First-principles data

PET-OMat-S (machine-learned potential) gives 1T-NiTe2 a V/N of 22.8 Å³/atom. In experiments on NiTe2 (P-3m1), the volume is 22.94 Å³/atom (diffraction). PBE gives the (110) surface of ScVMnCo (P4mm) (4.1 Å film) (remark: doubtful) an electron work function of 3.56 eV. r²SCAN predicts that a Mn3Sn(0001) slab (P6_3/mmc) (slab thickness = 8.5 Å) (remark: doubtful) has an electron work function of 4.29 eV. PBEsol gives HfZrNbN3 (P3m1) a V/N of 11.2 Å³/atom.